Calculated properties

1. SnS2 (Fd-3m): DFT-LDA cell volume per atom 22.5 A^3/atom
2. FePtNi2B2 (Fmm2): PET-OMat-S (machine-learned potential) cell volume per atom 9.8 A^3/atom
3. Ba2SiS4 (P2_1/m): HSE06 hybrid DFT cell volume per atom 27.5 A^3/atom
4. W2AlNi (Pmm2): MACE-MPA-0 (machine-learned potential) cell volume per atom 14.2 A^3/atom
5. Y2GaTe (R-3m): DFT (PBEsol) cell volume per atom 26.4 A^3/atom
6. GaAl2N2Sb (I-4m2): PET-OMat-S (machine-learned potential) cell volume per atom 16.2 A^3/atom
7. SrPdCuGe2 (I-4m2), at 8 GPa: DFT (PBEsol) cell volume per atom 17.4 A^3/atom
8. Ti3NbAl4 (C2/m): HSE06 hybrid DFT cell volume per atom 16.1 A^3/atom
9. Y2GaAlN4 (P3m1): r2SCAN meta-GGA cell volume per atom 14.4 A^3/atom
10. Sr3Ca3GeO8 (C2/m): rigid-ion Morse (force field) cell volume per atom 15.4 A^3/atom
11. CaYPt2 (P4/mmm): r²SCAN+rVV10 cell volume per atom 20.8 A^3/atom
12. Hf2PdPt5 (I4/mmm): r2SCAN meta-GGA cell volume per atom 16.0 A^3/atom
13. TiAu2 (I4/mmm): PET-OMat-S (machine-learned potential) cell volume per atom 17.1 A^3/atom; vs experiment: volume 16.74 Å³/atom (diffraction)
14. Cs2LiBiCl6 (Fm-3m): WC cell volume per atom 29.0 A^3/atom
15. WRu3 (P63/mmc): r²SCAN+SOC cell volume per atom 14.0 A^3/atom
16. Na2YScSeS3 (Pm): DFT (PBEsol) cell volume per atom 21.6 A^3/atom
17. CsInCl2 (R-3m): LAK cell volume per atom 38.3 A^3/atom
18. Sr2AgO2Br (R-3m): r2SCAN meta-GGA cell volume per atom 23.2 A^3/atom
19. CdZn3S3Te (P3m1), -0.75% uniaxial strain along [1-100]: r2SCAN meta-GGA cell volume per atom 23.1 A^3/atom
20. RbKAuAs (P2_1/m): DFT (PBEsol) cell volume per atom 30.3 A^3/atom
21. HfGe5N8 (I-4): r²SCAN+D3(BJ) cell volume per atom 11.9 A^3/atom
22. Tl2AsBi (I-42d): PET-OMAD-S (machine-learned potential) cell volume per atom 34.8 A^3/atom
23. CsAgC2 (P4/mmm): optB88-vdW cell volume per atom 30.4 A^3/atom
24. GeBiSe3 (P-31m): rVV10 cell volume per atom 28.8 A^3/atom